{"formula": "VSi4", "sg": "Im-3m", "xc": "DFT (r2SCAN)", "atomic volume [Å^3/atom]": 15.8}
{"formula": "PbZn2O3", "sg": "#71", "case": "on the lattice of BaZn2O3", "xc": "DSH", "calculated energy band gap [eV]": 3.09}
{"formula": "NpCuTe2", "sg": "#14", "xc": "DFT (PBEsol)", "net spin moment [μB per atom]": 1.00}
{"formula": "PbCdS2", "sg": "#156", "case": "on the lattice of PbCdSe2", "xc": "HSE06@PBE", "calculated min. direct gap [eV]": 2.377}
{"formula": "PdPt4", "sg": "#12", "xc": "hybrid DFT (HSE06)", "calculated energy band gap [eV]": 0.00}
{"formula": "Pb2SnSTe2", "sg": "#139", "case": "at 1.5 GPa", "xc": "DFT (r2SCAN)", "atomic volume [Å^3/atom]": 30.8}
{"formula": "PbZn4Se2Te3", "sg": "#119", "xc": "DFT (PBEsol)", "direction-averaged hole mass mh (harmonic mean) [m₀]": 0.602}
{"formula": "TeAsI", "sg": "#11", "case": "+1.2% biaxial strain in the (100) plane", "xc": "DFT-LDA", "conduction-band effective mass [m₀]": 0.22}
{"formula": "CoInSn", "sg": "#99", "case": "at 4 GPa", "xc": "DFT (r2SCAN)", "atomic volume [Å^3/atom]": 18.2}
{"formula": "ordered In0.5Ga0.5P", "sg": "#156", "case": "-0.75% biaxial strain in the (0001) plane", "xc": "vdW-DF-cx", "conduction-band effective mass [m₀]": 0.09, "lab value": "In0.5Ga0.5P (alloy, F-43m): electron mass 0.092 m_e (film, optically detected cyclotron resonance)"}
{"formula": "Sc5Sb4S", "sg": "#71", "xc": "DFT (r2SCAN)", "atomic volume [Å^3/atom]": 24.0}
{"formula": "TiSnZrS3Se3", "sg": "R3", "xc": "r2SCAN+D3(BJ)", "conduction-band effective mass [m₀]": 0.74}
{"formula": "Rh2NiAl4", "sg": "#166", "xc": "DFT (PBEsol)", "compression modulus [GPa]": 164}
{"formula": "GeC", "sg": "#156", "case": "at 10 GPa", "xc": "DFT (PBEsol)", "calculated energy band gap [eV]": 1.77}
{"formula": "TaPtS4", "sg": "#10", "xc": "r2SCAN+D3(BJ)", "average distance from the S site to its 3 nearest neighbors [angstrom]": 2.441}
{"formula": "C10H10O4S2", "sg": "#2", "xc": "TPSSh", "calculated min. direct gap [eV]": 3.914}
{"formula": "CdHg2S2Se", "sg": "#36", "xc": "DFT (PBEsol)", "atomic volume [Å^3/atom]": 26.4}
{"formula": "CaAg2S2", "sg": "#164", "xc": "DFT-LDA", "direction-averaged hole mass mh (harmonic mean) [m₀]": 0.318, "median photon energy of the optical transitions [eV]": 4.552}
{"formula": "C4H4N8", "sg": "#14", "xc": "r2SCAN+D4", "calculated energy band gap [eV]": 2.53}
{"formula": "CdBi2S4", "sg": "#166", "case": "+1.5% uniaxial strain along [1-100], other dimensions held", "xc": "r2SCAN+D3(BJ)", "direction-averaged hole mass mh (harmonic mean) [m₀]": 1.970, "E_strain [meV per atom]": 1.480, "uniaxial stress (tension positive) [GPa]": 1.423}
{"formula": "HfW3C2N2", "sg": "#166", "xc": "DFT (PBEsol)", "lowest zone-center optical phonon frequency (negative if imaginary) [1/cm]": 19.05}
{"formula": "SbOCl", "sg": "#129", "xc": "sX-LDA", "calculated min. direct gap [eV]": 3.268}
{"formula": "MgYPd4SnPb", "sg": "#12", "xc": "DFT (PBEsol)", "near-Fermi-level density of states (DOS, window half-width ≈ 0.4 eV) [states/eV per atom]": 0.421}
{"formula": "VMnPd6", "sg": "#123", "case": "at 10 GPa", "xc": "PBEsol+DMFT", "calculated energy band gap [eV]": 0.00}